Computed values

Calculations on trigonal ordered In₀.₅Sc₀.₅N in #156 (+1% uniaxial strain along [1-100]) with GW (G₀W₀@LDA) yield a calculated direct band gap of 2.249 eV. Calculations on monoclinic Al₂GeO₇Si in #8 (+1% biaxial strain in the (001) plane) with HSE06@PBE yield a calculated direct band gap of 5.308 eV. With DFT-LDA, we obtain for corundum-type gallium sesquioxide (+3% biaxial strain in the (0001) plane, other dimensions held) a calculated direct band gap of 2.162 eV. When unstrained Ga2O3 (corundum, R-3c) is measured, the smallest direct gap is 5.32 eV. Calculations on orthorhombic ordered Sn₀.₅Ge₀.₅O₂ in #65 with WC yield a calculated direct band gap of 0.571 eV. With DFT (PBE), we obtain for tetragonal AuCuO₈Re₂ in #82 a calculated direct band gap of 0.902 eV. With HSE06@PBE, we obtain for defect chalcopyrite ZnGa2Se4 in I-4 a calculated direct band gap of 2.412 eV. In the lab, it shows a band gap of 2.47 eV (powder, 295 K, diffuse reflectance). Calculations on tetragonal CN₂Sr₆Te in #123 (at 6 GPa) with WC (remark: doubtful: the gap is so narrow that the bands may be crossed or inverted) yield a calculated direct band gap of 0.080 eV. With B3LYP, we obtain for orthorhombic ordered BaZr₀.₅Ti₀.₅O₃ in #38 a calculated direct band gap of 4.926 eV. Calculations on zinc-blende gallium mononitride with DFT-LDA yield a calculated direct band gap of 1.721 eV. Experiment gives it a band gap of 3.24 eV (zincblende, 300 K, direct). Calculations on orthorhombic B₃In₂N₅ in #42 with HSE06@PBE yield a calculated direct band gap of 3.699 eV. With GW (G₀W₀@PBE), we obtain for CsCl-type CsBr in Pm-3m (+2.4% biaxial strain in the (110) plane) a calculated direct band gap of 6.769 eV. When unstrained CsBr (Pm-3m) is measured, the band gap is 7.3 eV. Calculations on ZrSiO4 in Cmmm (at 6 GPa) with PBE0@PBE yield a calculated direct band gap of 4.109 eV. With GFN1-xTB (tight binding), we obtain for wurtzite carborundum (started as wurtzite) a calculated direct band gap of 4.221 eV. As measured, SiC (cubic, F-43m) has a smallest direct gap of 6.0 eV (300 K). Calculations on monoclinic CO₄Si in #3 (-2.4% biaxial strain in the (010) plane) with HSE06@PBE yield a calculated direct band gap of 8.824 eV. Calculations on cubic Ba₂MoO₆Zn in #225 with DFT (PBE) yield a calculated direct band gap of 2.413 eV. Calculations on cubic zirconium oxide sulfide with DFT (PBE) yield a calculated direct band gap of 3.082 eV. Calculations on cubic aluminium nitride (AlN) in #216 with DFT (PBEsol) yield a calculated direct band gap of 4.075 eV. When AlN (F-43m) is measured, the smallest direct gap is 5.93 eV (film, spectroscopic ellipsometry). With DFT (PBEsol), we obtain for orthorhombic potassium nitrite (KNO₂) in #44 a calculated direct band gap of 2.565 eV. Calculations on tetragonal O₅SbTa in #107 with DFT (PBEsol) yield a calculated direct band gap of 1.665 eV. With WC, we obtain for alpha-aluminium orthophosphate a calculated direct band gap of 5.812 eV. With DFT (PBE), we obtain for tetragonal ordered K₀.₅Na₀.₅MgAs in #99 a calculated direct band gap of 0.896 eV. Calculations on monoclinic N₄Si₂Zr in #9 (on the lattice of GeSi2N4) with GFN1-xTB (tight binding) yield a calculated direct band gap of 1.569 eV. With r2SCAN meta-GGA, we obtain for Na2HPO4 in P21 (-0.5% uniaxial strain along [010]) a calculated direct band gap of 5.796 eV. With HSEsol, we obtain for hexagonal CdO₆PbSc₂ in #187 (on the lattice of ZnSc2PbO6) a calculated direct band gap of 0.700 eV.